We ran hybrid DFT (HSE06) on YbAgGe in No. 189 and found that its lattice constant a is 7.113 Å and its lattice constant c is 4.437 Å. Experiment gives it a = 7.05, c = 4.14 Å (ZrNiAl type, 298 K).

When Cu2O(SO4) in C2/m is calculated with B3LYP, the calculated band gap is 3.4 eV.

When tetragonal U3Si is calculated with DFT (r2SCAN), the energy of formation is -0.3 eV/atom. Experimentally, it has a formation enthalpy of -100 kJ/mol (fluorine bomb calorimetry).

We ran revPBE+D3 on zinc-blende GaSb and found that its longitudinal speed of sound is 4.11 km/s, its transverse speed of sound is 2.36 km/s and its Debye temperature is 254 K. When it is measured, the longitudinal speed of sound is 4.3 km/s, the transverse speed of sound is 2.52 km/s and the Debye temperature is 266 K.